| Formula | Symmetry | System | Method | Remark | Result | observed |
|---|---|---|---|---|---|---|
| Ga3NPAs | #156 | - | PET-OMAD-S (machine-learned potential) | - | formation energy per atom -0.2 eV atom⁻¹ | - |
| ZnB4Sn | #47 | under 4 GPa | DFT (PBEsol) | - | DOS within ~0.2 eV of EF 0.197 states/eV per atom | - |
| HfTiO4 | P4/nbm | -1.6% biaxial strain in the (001) plane | DFT (PBEsol) | - | mean in-plane stress (negative in compression) -7.763 GPa | - |
| YIn5N6 | P2/m | - | PET-OMAD-S (machine-learned potential) | - | Voigt–Reuss–Hill shear modulus 91.50 GPa; VRH-averaged elastic modulus E 230.7 GPa | - |
| CoNiSi2 | #123 | - | MACE-MPA-0 (machine-learned potential) | - | volume 11 Å³ per atom | - |
| NbAl2 | Fm-3m | - | PET-OMat-S (machine-learned potential) | - | volume 20 Å³ per atom | - |
| monoclinic Li2ZrO3 | C2/c | - | HSE06@PBE | - | calculated energy gap 5.8 eV | smallest direct gap 5.5 eV (powder, UV-vis diffuse reflectance) |
| Zr2Se3S | - | sheet, +3% biaxial strain in its plane | DFT (PBE) | doubtful | E_vac − E_VBM 5.9 eV | - |
| m-hafnium(IV) oxide | - | - | GLLB-SC | - | calculated energy gap 6.9 eV | band gap 5.7 eV (monoclinic) |
| sinoite (disilicon dinitride oxide) | - | -2% strain applied along the [100] axis | hybrid DFT (HSE06) | - | calculated energy gap 6.6 eV | - |
| Sn2STe | #123 | under 0.5 GPa | RPBE | - | volume 30 Å³ per atom | - |
| NiNd2O4 | #139 | under 6 GPa | DFT (PBE) | not the ground state | lattice constant a 3.737 Å; lattice constant c 12.34 Å; mass density 7.923 g/cm³; ⟨dNN⟩ 2.076 Å; minimum first-shell distance around Nd 2.266 Å; maximum first-shell Nd–neighbour separation r_max 2.688 Å | NiNd2O4 (I4/mmm) at ambient pressure: a = 3.854, c = 12.214 Å (diffraction) |
| Ni4PtCo2Fe | #99 | - | MACE-MPA-0 (machine-learned potential) | - | Voigt–Reuss–Hill shear modulus 95.89 GPa; VRH-averaged elastic modulus E 248.8 GPa; C11 288.0 GPa; C12 159.9 GPa; C13 165.6 GPa; C33 285.9 GPa | - |
| PdNi6Cu2Sn3 | P-3m1 | at 4.5 GPa | DFT (PBEsol) | - | ΔV/V0 -2.365 % | - |
| SiGe | #8 | - | AM05 | - | formation energy per atom 0.0 eV atom⁻¹ | - |
| CuAl | #166 | +1.2% strain applied along the [0001] axis | DFT (PBEsol) | without LO-TO splitting | highest phonon wavenumber at q = 0 (without LO–TO splitting) 297 cm^-1 | - |